At the PET-MAD-S 1.6 (machine-learned potential) level, Hg2Zn4S5Se (R3m) shows a volume of 22.1 Å³ per atom.
At the PET-OMat-S (machine-learned potential) level, Cu5Sn (C2/m) shows a volume of 13.6 Å³ per atom.
According to HSE12, NbCoPdSi2 (I-4m2) (remark: doubtful) has a volume of 14.1 Å³ per atom.
According to PET-OMAD-S+D3(BJ) (machine-learned potential), SrLa2O4 (Cmcm) has a volume of 16.5 Å³ per atom.
According to DFT-HSE06, TaGeSi (I4mm) has a volume of 15.3 Å³ per atom.
According to DFT-PBEsol, ReAgF6 (R-3) (remark: doubtful) has a volume of 16.0 Å³ per atom.
According to SG4, TiPtPd (P4/nmm) has a volume of 15.1 Å³ per atom.
At the DFT-HSE06 level, CoCuPt8 (Cmmm) (remark: doubtful) shows a volume of 14.7 Å³ per atom.
Experiment gives VSi2 (P6422) a volume of 12.82 Å³/atom (diffraction). At the DFT-r2SCAN level, VSi2 (Fddd) shows a volume of 12.5 Å³ per atom.
According to HSEsol, Mg3ZnCd (Imm2) has a volume of 20.7 Å³ per atom.
In the lab, HgTe (F-43m) at ambient pressure shows a volume of 34.01 Å³/atom (diffraction). At the PET-OMat-S (machine-learned potential) level, HgTe (F-43m) (at 2 GPa) shows a volume of 35.1 Å³ per atom.
According to DFT-PBEsol, δ-Pd2Al3 (P-3m1) (1.5 GPa) has a volume of 15.6 Å³ per atom.
According to OFR2, MgAu5Al (P4/mmm) has a volume of 17.4 Å³ per atom.
At the DFT-r2SCAN level, Rh2IrAl3 (P4/mmm) shows a volume of 13.3 Å³ per atom.
According to SevenNet-0+D3(BJ) (machine-learned potential), OsRuFe2P8 (C2/m) has a volume of 13.3 Å³ per atom.
As measured, Ru2Si3 (P-4c2) has a volume of 13.47 Å³/atom (diffraction). At the DFT-r2SCAN level, Ru2Si3 (I4/mmm) shows a volume of 12.9 Å³ per atom.